[HSE06] Na2ZnS2 (Ibam): calculated lowest direct bandgap = 3.59 eV
[r2SCAN] Cu3Ag (P4/nmm): total magnetic moment per atom = 0.00 Bohr magnetons per atom
[r2SCAN+D4] Bi₂Ge₃Se₆ (R3m, no. 160): rigidity modulus = 17 GPa, E = 43 GPa
[LDA] Y₄Ge₃ (I4̄3d, no. 220), compare: mixture: volume in the local-density approximation = 23.13 Å³/atom, E_f (LDA) = -0.962 eV per atom
[r2SCAN+D4] VS3 (P21/m): ΔHf = -0.79 eV per atom
[r2SCAN+rVV10] PrSn₃ (Pm3̄m, no. 221): atomic volume = 26.9 Å³/atom; vs measured: volume = 26.22 Å³/atom (diffraction)
[r2SCAN] Ti₅V (Amm2, no. 38), without spin polarization: density = 4.85 g/cm³, cohesive energy Ec = 4.60 eV per atom, density of states at the Fermi energy = 1.152 per eV per atom
[the RPA on parting layers (on PBEsol's orbitals, with r2SCAN+rVV10's spacing and relaxation)] Ca(SH)Br (P6₃mc, no. 186): RPA interlayer binding energy = 12.0 meV Å⁻²
[r2SCAN+rVV10] MoAs (P-6m2), (10-11) surface: surface formation energy = 1.89 J m⁻²
[r2SCAN] CaPt₄Si₂ (Pnma, no. 62): atomic volume = 16.6 Å³/atom
[r2SCAN] CaRh2O4 (Pnma), neutral O vacancy: ΔM_tot per vacancy = 0.00 Bohr magnetons
[r2SCAN] Ba₂SrSc₂O₆ (I4/mmm, no. 139): total magnetic moment per atom = 0.00 Bohr magnetons per atom
[B3LYP] In₈GaSi₇O₂₈ (Cm, no. 8): calculated band gap = 2.04 eV
[r2SCAN] Mg₁₅Hf₄₈BiN₁₆ (Fmm2, no. 42): compression modulus = 124 GPa
[r2SCAN+rVV10] Ca₃SbBr₃ (Pm3̄m, no. 221): atomic volume = 31.9 Å³/atom
[r2SCAN] YMgAu (P6̄2m, no. 189): density = 7.61 g/cm³, decomposition energy (negative if stable) = -37 meV/atom, cohesive energy Ec = 3.82 eV per atom, density of states at the Fermi energy = 0.70 per eV per atom
[r2SCAN+rVV10] post-perovskite NaIrO₃, (011) surface: WF = 5.55 eV
[r2SCANh] Ag2GaAlS4 (I-4): total magnetic moment per atom = 0.00 Bohr magnetons per atom
[r2SCAN] Ho₃Cu₃Sb₄ (I4̄3d, no. 220), (110) surface: surface formation energy = 1.09 J m⁻²
[r2SCAN] Ba₄CoO₆ (R3̄c, no. 167): compression modulus = 84 GPa
[r2SCAN] beta-PtO₂, He interstitial defect (Heᵢ) (remark: in a cell of 12 atoms): He binding energy (one added atom) = -1.50 eV, excess volume of the cell with one added He atom over the pristine cell = 2.4 Å^3
[r2SCAN+rVV10] InNbTeO5(TeO3) (Pca21): density = 6.22 g/cm³, decomposition energy (negative if stable) = -9 meV/atom, cohesive energy Ec = 4.95 eV per atom
[HSE06] In₂Te₂S (Cc, no. 9): calculated lowest direct bandgap = 0.99 eV, calculated Eg (with SOC) = 0.91 eV
[r2SCAN] Ti₃SnO₈ (P4̄2₁m, no. 113), (110) surface: surface formation energy = 0.72 J m⁻²